| Formula | Space group | System | Theory | Remark | Calculated direct band gap [eV] | measured |
|---|---|---|---|---|---|---|
| hexagonal Na3Sb | - | geometry optimized at the r²SCAN+rVV10 level | HSE06 | - | 1.04 | band gap = 1.1 eV (α) |
| Sr(OH)2 | Pnma, orthorhombic | - | HSE06 | - | 5.99 | - |
| Na2ZnSn2S6 | Fdd2 | - | PBE0 | - | 3.57 | band gap = 2.71 eV (orthorhombic) |
| Ba3Er2P4S16 | Pbcn | on the r2SCAN structure | HISS | 4f levels left out | 3.89 | - |
| SrGeO3 | Pm-3m | - | r2SCANh | - | 2.73 | smallest direct gap = 3.5 eV (cubic perovskite) |
| PtSe2 | P-3m1, trigonal | at the r2SCAN geometry | DD-r2SCANH with spin-orbit coupling | - | 1.12 | - |
| hexagonal P4O10 | R3c, rhombohedral | - | rev-vdW-DF2 | - | 5.50 | - |
| Na2In2GeS6 | Cc, monoclinic | geometry optimized at the r²SCAN+rVV10 level | LC-ωPBE | - | 8.39 | band gap = 3.17 eV (powder, 298 K, UV-vis diffuse reflectance) |
| AgBiP2S6 | P-1, triclinic | - | r2SCAN+rVV10 | - | 1.58 | band gap = 1.7 eV (powder, 295 K, diffuse reflectance) |
| NaCrSi2O6 | C2/c | - | PBE0 | - | 5.77 | - |
| rock-salt SrO | - | - | HSE06 | - | 4.88 | smallest direct gap = 5.79 eV (NaCl type, single crystal, 2 K, direct gap at X point) |
| β-FeSe | P4/nmm | - | PBE0 | - | 2.37 | - |
| CoB | Pnma | - | B3LYP | - | 0.47 | - |
| LaOBr | P4/nmm | on the r2SCAN structure | r2SCANh | - | 5.17 | band gap = 5.35 eV (powder, diffuse reflectance) |
| K2FeGe3Se8 | P21, monoclinic | - | PBE+D3 | D3 may have made this false | 0.24 | band gap = 1.95 eV (monoclinic) |
| monoclinic Cu2GeS3 | - | - | r2SCANh | - | 1.17 | band gap = 1.59 eV (exciton photoluminescence) |
| BaNd2ZnO5 | I4/mcm | - | PBE0 | 4f levels left out | 5.48 | - |
| β-GeS2 | - | geometry optimized at the r²SCAN+rVV10 level | PBE0 | it relaxed far from the starting structure | 4.19 | - |
| perite PbBiO2Cl | - | at the r2SCAN geometry | G0W0@r2SCAN | - | 3.52 | optical gap = 2.45 eV (at an unstated temperature, by diffuse reflectance, on a powder) |
| LiCa3OsO6 | R-3c | - | revPBE+D3 | - | 0.87 | - |
| Sr2YNbO6 | P21/c, monoclinic | - | B3LYP | - | 5.23 | band gap = 3.9 eV (powder, diffuse reflectance) |
| 1T-SnS2 | - | geometry optimized at the r²SCAN+rVV10 level | LAK | - | 2.59 | smallest direct gap = 2.88 eV (CdI2 type (C6), direct transition, optical absorption) |
| Na2In2GeSe6 | Cc, monoclinic | geometry optimized at the r²SCAN+rVV10 level | G0W0@PBE | - | 2.74 | band gap = 2.47 eV (monoclinic) |
| CuFeSe2 | P-42m, tetragonal | at the r2SCAN geometry | B3LYP | - | 1.89 | - |